PET-OMAD-S (machine-learned potential) predicts that Al2As2GaP (P3m1, No. 156) (P = 4 GPa) has a mean lattice thermal conductivity at 300 K of 26.97 W/(m K), a lattice thermal conductivity across the c axis at 300 K of 30.48 W/(m K), a lattice thermal conductivity along the c axis at 300 K of 19.93 W/(m K) and a mean lattice thermal conductivity at 300 K with a single isotope of each element of 27.19 W/(m K).

PET-OMat-S+D3(BJ) (machine-learned potential) gives InNbO4 (P2/c, No. 13) a mean lattice thermal conductivity at 300 K of 8.980 W/(m K) and a mean lattice thermal conductivity at 300 K with a single isotope of each element of 8.987 W/(m K).

PET-OMAD-S (machine-learned potential) predicts that GeO2 (Pna21) has a mean lattice thermal conductivity at 300 K of 6.847 W/(m K) and a mean lattice thermal conductivity at 300 K with a single isotope of each element of 6.915 W/(m K). In experiments on GeO2 (P42/mnm), the thermal conductivity is 52.9 W/(m K) (film, 1100 nm, along c, 300 K, time-domain thermoreflectance).

PBEsol gives ordered Cd0.5Hg0.5S (P3m1, No. 156) (superlattice period 1 + 1) a mean lattice thermal conductivity at 300 K of 2.833 W/(m K), a lattice thermal conductivity across the c axis at 300 K of 3.135 W/(m K) and a mean lattice thermal conductivity at 300 K with a single isotope of each element of 2.874 W/(m K).